First-principles data

Q: What does HSEsol give for Cs5H4Br (C2/m)?
A: The computed smallest direct gap is 3.716 eV.

Q: What does HSEsol give for a sheet of AuPS2 (Pm) (2 layers)?
A: The computed smallest direct gap is 1.548 eV.

Task: estimate the HSE06 result for Cd2Se3Zn (Imm2).
Answer: computed smallest direct gap 1.651 eV
Experiment gives Cd2Se3Zn (alloy, P63mc) a band gap of 1.99 eV (295 K, photoluminescence).

Q: What does HSE06 give for the MgPb3S2Se2(11-20) surface (R3m) (6.2-Å-thick slab)?
A: The computed smallest direct gap is 1.210 eV.